First-principles data

crystal; symmetry; case; method; remark; computed bandgap energy [eV]; experiment
ordered GeZr0.5Ti0.5O3; Fm-3m, no. 225; -; PBEsol+U; -; 1.66; -
hafnium silicate; P-6m2, no. 187; +2% biaxial strain in the (10-10) plane; HSEsol; -; 6.26; unstrained HfSiO4 (amorphous): band gap 6.0 eV
GeSnS4; I-4; -; LDA; doubtful: it relaxed to a cell whose proportions differ from the given one's by over 8%; 1.74; -
ordered Ti0.5Zr0.5O2; I4_1/a, no. 88; -; PW91; -; 3.20; Ti0.5Zr0.5O2 (alloy, Pbcn): band gap 3.65 eV (diffuse reflectance at room temperature)
ZrV5CN5; P3m1, no. 156; on the lattice of ZrNb5CN5; r²SCAN; -; 0.00; -
ordered Hf0.75Zr0.25Se2; I-42m, no. 121; -; HSE06@PBE; -; 1.54; -
WSSe; P-3m1, no. 164; +2% biaxial strain in the (0001) plane, other dimensions held; HSE06@PBE; -; 0.68; WSSe (P3m1): optical gap 1.9 eV (film, 1 layer, 0 K, photoluminescence)
ordered Mg0.5Zn0.5Se0.25Te0.75; Fmm2, no. 42; -1% uniaxial strain along [100]; HSE06@PBE; -; 2.28; -